Task: estimate the rMS-RPBEl result for Mg3HgO4 [Imm2].
Answer: directional harmonic mean hole mass ⟨1/mh*⟩⁻¹ 2.072 m_e

Task: estimate the HSE06 result for stannite Cu2CdGeSe4 [No. 121] (under uniaxial strain of -0.8% in the [100] direction).
Answer: computed bandgap 0.89 eV
Experimentally, unstrained Cu2CdGeSe4 (tetragonal stannite, I-42m) has a band gap of 1.2 eV (single crystal, 300 K, optical absorption).

Q: What does PBEsol give for triclinic ZnGaAlSeS2Te [No. 1]?
A: The lowest Γ-point phonon frequency excluding acoustic modes (imaginary reported as negative) is 72.99 cm^-1, the mean electronic dielectric constant ε∞ is 7.214 and the mean long-wavelength refractive index is 2.686.

Q: What does HSE12+SOC give for monoclinic LuTaS4 [No. 15] (+1.5% strain along [001], no Poisson relaxation) (remark: without LO-TO splitting)?
A: The highest optical phonon frequency at Γ is 443 cm^-1.

Task: estimate the LDA result for trigonal Ti2MoC2Si [No. 156] (remark: doubtful: it includes the strain energy of another functional's geometry).
Answer: formation energy from the elements -0.65 eV/atom

Q: What does PBEsol give for monoclinic BiTaO4 [No. 13]?
A: The largest normal-mode wavenumber at the simulation cell's Brillouin-zone center is 749.2 cm^-1.

Task: estimate the HSE06 result for LuWF6 [Fm-3m].
Answer: atomic volume 18.2 Å^3/atom

Q: What does PBEsol give for trigonal CoAuIn3 [No. 156] (under 3 GPa pressure)?
A: The ρ(300 K) is 10.2 μΩ·cm.

Task: estimate the HSE06+BSE result for Cs3F2I [P-3m1].
Answer: refractive index at 589 nm including excitonic effects 1.795

Task: estimate the HSE06 result for MgHgSe2 [P-4m2] (remark: doubtful: it includes the strain energy of another functional's geometry).
Answer: enthalpy of mixing ΔH_mix from the F-43m end members MgSe and HgSe 7.877 meV atom⁻¹

Q: What does PBEsol give for LaRhSn3 [I4mm]?
A: The atomic volume is 24.5 Å^3/atom.

Q: What does PBEsol give for monoclinic FePt2 [No. 12]?
A: The atomic volume is 14.0 Å^3/atom.

Q: What does r2SCAN give for Bi2O2S [Pnnm] (at 8 GPa)?
A: The atomic volume is 16.5 Å^3/atom.

Task: estimate the HSE06 result for Rb3NaAuICl2 [Pm].
Answer: computed lowest direct bandgap 3.862 eV

Q: What does HSE06 give for orthorhombic Al2Se2Te [No. 71]?
A: The atomic volume is 23.8 Å^3/atom.

Q: What does PBEsol give for CsCl-type CoSi [Pm-3m]?
A: The lattice constant a is 2.753 Å, the mass per unit volume is 6.922 g cm⁻³, the mean nearest-neighbour (NN) spacing is 2.385 Å, the d_min(Si–first shell) is 2.385 Å and the distance from Si to its farthest first-shell neighbor is 2.385 Å.
Measurements on CoSi (FeSi type, P213) find a density of 6.592 g/cm³ (X-ray).

Q: What does HSE06 give for corundum-type Ga2O3 (ε_biax = +3% in the (10-10) plane)?
A: The computed bandgap is 4.02 eV.
When unstrained Ga2O3 (α, corundum, R-3c) is measured, the band gap is 5.1 eV.

Q: What does PBEsol give for trigonal HgZn7S6Te2 [No. 156] (remark: without LO-TO splitting)?
A: The highest optical phonon frequency at Γ is 333 cm^-1.

Task: estimate the PBEsol result for rhombohedral AuInS2 [No. 166].
Answer: bulk elastic modulus 67 GPa

Q: What does LDA (VWN) give for tetragonal ZrZnPb2 [No. 123] (under 1.5 GPa pressure)?
A: The electronic density of states near the Fermi level (within about 0.2 eV) is 0.661 states/eV per atom.

Q: What does LDA give for CsScCdBr6 [P312]?
A: The computed bandgap is 2.85 eV.

Task: estimate the optB88-vdW result for TiCu2Al [Fm-3m].
Answer: computed bandgap 0.00 eV

Task: estimate the optPBE-vdW result for hexagonal KLiTe [No. 187].
Answer: formation energy from the elements -1.09 eV/atom

Task: estimate the HSE06 result for tetragonal AgCu2InS4 [No. 121].
Answer: electronic density of states near the Fermi level (within about 0.2 eV) 0.569 states/eV per atom

Task: estimate the PBEsol result for orthorhombic Cs2Li2TiTe4 [No. 21].
Answer: lowest Γ-point phonon frequency excluding acoustic modes (imaginary reported as negative) 25.73 cm^-1

Q: What does r2SCAN give for monoclinic Mg2Cd3SeS4 [No. 8]?
A: The static dielectric constant is 7.9.

Q: What does HSE06 give for LaCu2AsP [I4mm] (on the lattice of LaRu2AsP)?
A: The electronic density of states near the Fermi level (within about 0.2 eV) is 0.292 states/eV per atom.

Q: What does MEAM (force field) give for orthorhombic MnCoNi4 [No. 47]?
A: The atomic volume is 11.2 Å^3/atom.

Task: estimate the PET-MAD-S 1.6 (machine-learned potential) result for rhombohedral In2Se [No. 166].
Answer: atomic volume 27.9 Å^3/atom

Task: estimate the r2SCAN result for rhombohedral Ag2InSnSb2 [No. 160] (under uniaxial strain of -2.25% in the [0001] direction).
Answer: atomic volume 25.6 Å^3/atom

Task: estimate the PBEsol result for cubic VCo2Zn [No. 225].
Answer: lowest Γ-point phonon frequency excluding acoustic modes (imaginary reported as negative) 223.8 cm^-1

Task: estimate the PET-OMat-S (machine-learned potential) result for post-perovskite CaSnO3.
Answer: atomic volume 12.7 Å^3/atom
As measured, CaSnO3 (Pm-3m) has a volume of 10.97 Å³/atom (diffraction).